Simulation summary

GdBaS2 (#166) by GGA-PBEsol => atomic volume 25.5 Å^3/atom
TiAlLaO5 (#15), -1.5% equibiaxial strain in (001) by GGA-PBEsol => atomic volume 12.1 Å^3/atom
Cd2Au2ScY (#123) by GGA-PBEsol => atomic volume 20.3 Å^3/atom
cobalt digermanide (CoGe2) (#136), +1% equibiaxial strain in (001) by r²SCAN => atomic volume 16.7 Å^3/atom
C8H6I2N2 (Pca21) by rVV10 => atomic volume 13.0 Å^3/atom
In3Te2 (#166) by GGA-PBEsol => atomic volume 29.7 Å^3/atom
CdMnSe2 (Cm), +0.8% biaxial strain in the (001) plane by r²SCAN => atomic volume 27.3 Å^3/atom
NaCa4Ta3O12 (Im-3m) by r2SCAN+rVV10 => atomic volume 12.8 Å^3/atom
cubic germanium monotelluride (#225) by HSE => atomic volume 26.4 Å^3/atom; vs measured: volume 27.16 Å³/atom (diffraction)
Hf4CO (#109) by MS0 => atomic volume 15.5 Å^3/atom
GeSiO4 (#113), +0.8% equibiaxial strain in (001) by rigid-ion Morse (force field) => atomic volume 9.0 Å^3/atom
B2Al5As4Sb3 (R3m) by r²SCAN => atomic volume 22.8 Å^3/atom
C8H6Br4 (#2), at a pressure of 6 GPa by LDA => atomic volume 10.8 Å^3/atom; vs measured: C8H6Br4 (P-1) at ambient pressure: volume 14.70 Å³/atom (100 K, diffraction)
MgSc2Pb2 (P4/mbm) by GGA-PBEsol => atomic volume 23.9 Å^3/atom
TiRuAs2O8 (Amm2) by GGA-PBEsol => atomic volume 12.3 Å^3/atom
CaMnAs (P4/nmm), at 4.5 GPa by r²SCAN (remark: doubtful) => atomic volume 19.5 Å^3/atom